Calculated properties

* Ni-Mn compound NiMn (space group P6̄m2): rev-vdW-DF2 (remark: not the ground state; doubtful) volume 10.5 Å³/atom; vs experiment: NiMn (P4/mmm): volume 11.89 Å³/atom (diffraction)
* In₂AlSb₃ (indium aluminum antimonide) (space group P3m1): PET-OMat-S (machine-learned potential) volume 34.3 Å³/atom
* ordered InSe₀.₅S₀.₅ (space group P6̄m2): PBE+D3(BJ) bulk modulus 30 GPa
* ordered Hf₀.₂₅Ti₀.₇₅Si (space group Pm), +1% uniaxial deformation along [010]: PBE density of states within about 0.2 eV of the Fermi level 0.296 states/eV per atom, energy relative to the unstrained cell 0.841 meV/atom, uniaxial stress, positive in tension 1.974 GPa
* Ga₄TeSeS₂ (space group P3m1), -3% biaxial strain in (0001), no Poisson relaxation: LDA energy relative to the unstrained cell 18.05 meV/atom, mean in-plane stress, positive in tension -4.387 GPa
* brucite-type H₂NiO₂, input structure in space group C2/m: r2SCAN+rVV10 elastic constant C44 41.35 GPa, largest spin moment on one atom 1.686 μB, energy relative to the P-3m1 structure -0.02 meV/atom, Poisson's ratio (Hill average) 0.245; vs experiment: ordered moment 2 μB (beta, brucite type, powder, for Ni, neutron diffraction)
* PdNi3Si4 (space group Pm), +1.2% uniaxial strain along [001]: PBEsol longest distance from Pd to its first shell of neighbours 2.755 Å, mean transverse strain -0.405 %
* La2Ti2O7 (space group Cmc21): PBEsol (remark: doubtful) hole mass (harmonic mean over directions) 3.879 m_e
* TiSiO₄ (space group Cmmm): r²SCAN bulk modulus 269 GPa
* InSbSe2Te, sheet, on the lattice of BiSbSe2Te: LDA work function 5.78 eV
* Pb₃Zr₂Te₇ (lead zirconium telluride) (space group I4/mmm): PBEsol lattice constant a 5.504 Å, density 7.205 g/cm³, mean distance to the nearest neighbour 2.920 Å
* Cd₄Zn₂SSe₅ (space group P3m1): r²SCAN lattice constant a 4.185 Å, lattice constant c 20.75 Å, density 5.315 g/cm³, mean distance to the nearest neighbour 2.530 Å, shortest distance from Zn to its first shell of neighbours 2.453 Å, longest distance from Zn to its first shell of neighbours 2.524 Å